DFT results

With PBE+D3(BJ), we obtain for ordered Al$_{1.5}$Ga$_{0.5}$O$_3$ in R$\bar{3}$ (-2% (0001) biaxial strain) a theoretical smallest direct gap of 5.192 eV. In experiments on Al1.5Ga0.5O3 (alloy, R-3c), the band gap is 7.88 eV (film, XPS energy-loss onset).

With DFT (PBE), we obtain for cubic CsO$_4$Cl (+3.6% (111) biaxial strain) a V/N of 22.7 A^3/atom. When unstrained CsO4Cl (F-43m) is measured, the volume is 21.01 Å³/atom (diffraction).

With DFT (PBE), we obtain for ordered AlSe$_{0.5}$S$_{0.5}$ in Pmn2$_1$ a density ρ of 2.698 g/cm3, a mean nearest-neighbor separation of 2.384 Å, a unit-cell parameter a of 3.746 Å, a unit-cell edge length b of 9.346 Å, a lattice constant c of 5.802 Å and a ⟨d$_{NN}$⟩ (Al site, 4-fold coordination) of 2.441 Å.

Calculations on ordered Ga$_{0.75}$Al$_{0.25}$N in P3m1 (-2.25% [0001] uniaxial strain, lateral dimensions fixed) with DFT (PBE) (remark: without LO-TO splitting) yield a highest Γ-point phonon frequency of 766 cm-1.

With SevenNet-0 (machine-learned potential), we obtain for Ag3 Eu1 Hg2 in Cmmm a VRH shear modulus G of 14.73 GPa, a Young's modulus (Voigt–Reuss–Hill average) of 40.80 GPa, a Poisson's ratio ν$_H$ in the Hill approximation of 0.385, a polycrystalline P-wave velocity of 2.786 km s⁻¹, a polycrystalline shear wave velocity of 1.205 km s⁻¹ and a Debye temperature (elastic) of 140.7 K.

Calculations on As1 Ba1 P1 Sn2 in P4mm with PET-MAD-S 1.6 (machine-learned potential) yield an E$_{form}$ of -0.30 eV/atom.

Calculations on Ca2 Cs1 K1 P2 in Pmmm with DFT-LDA (remark: without LO-TO splitting) yield a highest Γ-point phonon frequency of 268 cm-1.

Calculations on Ge1 O8 Si2 Sn1 in P1 (+2.4% (001) biaxial strain) with DFT (PBEsol) yield a longest O–neighbour distance in the first coordination sphere of 1.960 Å and a perpendicular strain ε$_⊥$ along the (001) normal of -0.438 %.

With PET-OMat-S (machine-learned potential), we obtain for Bi1 Cd6 Ga1 in R$\bar{3}$m a V/N of 25.1 A^3/atom.

With DFT (PBEsol), we obtain for Cl1 K4 P1 in P$\bar{6}$m2 (remark: doubtful) a lattice constant c of 7.101 Å.

Calculations on an atomically thin sheet of Cd2 I1 P1 with PBE+D3(BJ) yield an E$_{vac}$ − E$_{VBM}$ of 4.28 eV.

Calculations on bcc Na with DFT (PBE) yield a C$_{44}$ of 6.32 GPa and a Poisson's ratio ν$_H$ in the Hill approximation of 0.345. In experiments on it, the C44 is 4.19 GPa (single crystal, 299 K, adiabatic) and the Poisson's ratio is 0.315.